1. NbVW₂ (space group P2/m, No. 10), -2.4% uniaxial strain along [010]: GGA-PBE first-shell W bond distance (max.) 3.249 Å, average strain perpendicular to the loading direction 0.869 %
2. ordered CdSe₀.₅S₀.₅ (space group P4̄m2, No. 115), +1.5% biaxial strain in the (001) plane: GGA-PBE (remark: without LO-TO splitting) ω_max(Γ) 232 1/cm
3. ordered GeS₀.₅Se₀.₅ (space group Pm, No. 6), +3% biaxial strain in the (001) plane: r2SCAN+rVV10 lattice parameter a 4.623 Å, b-axis lattice constant 7.640 Å, lattice parameter c 10.62 Å, mass per unit volume 4.538 g/cm3, average nearest-neighbor distance 2.471 Å, shortest S nearest-neighbour distance 2.414 Å
4. ZnPtF6 (space group R-3), +0.5% uniaxial strain along [11-20]: r2SCAN meta-GGA (remark: doubtful: the differences between the cells may be largely numerical noise or rounding) calculated energy gap 2.7 eV
5. thortveitite-type indium pyrosilicate, +1.5% biaxial strain in the (100) plane: PET-OMat-S (machine-learned potential) strain energy per atom 3.996 meV atom⁻¹, avg. in-plane stress (+ = tension) 3.368 GPa
6. ordered In₀.₅Al₀.₅Sb (space group P3m1, No. 156): r2SCAN meta-GGA lattice parameter a 4.487 Å, lattice parameter c 7.402 Å, mass per unit volume 4.958 g/cm3, average nearest-neighbor distance 2.719 Å, shortest In nearest-neighbour distance 2.794 Å, first-shell In bond distance (max.) 2.839 Å
7. α-Si3N4 (space group P31c), -2.4% biaxial strain in the (0001) plane: GGA-PBE atomic volume 10 Å3/atom; vs expt.: unstrained Si3N4 (P31c): volume = 10.49 Å³/atom (diffraction)
8. ZnB₂CSi (space group Pmn2₁, No. 31), at 4.5 GPa: GGA-PBE density of states N(E) averaged over approximately E_F ± 0.2 eV 0.131 states/eV per atom
9. MnS (manganous sulfide) (space group R3̄m, No. 166), +2.4% biaxial strain in the (0001) plane: PET-OMat-S (machine-learned potential) atomic volume 16 Å3/atom; vs expt.: unstrained MnS (F-43m): volume = 21.95 Å³/atom (diffraction)
10. ordered ReS₁.₅Se₀.₅ (space group P6̄m2, No. 187): PBE+D3(BJ) density of states N(E) averaged over approximately E_F ± 0.4 eV 0.750 states/eV per atom
11. ZrMoP₂ (space group Imm2, No. 44), +0.5% uniaxial strain along [001]: r2SCAN meta-GGA density of states N(E) averaged over approximately E_F ± 0.2 eV 0.237 states/eV per atom
12. HfZrSe6, sheet, +2% biaxial strain in its plane: LDA+SOC (remark: doubtful) E_vac − E_VBM 5.4 eV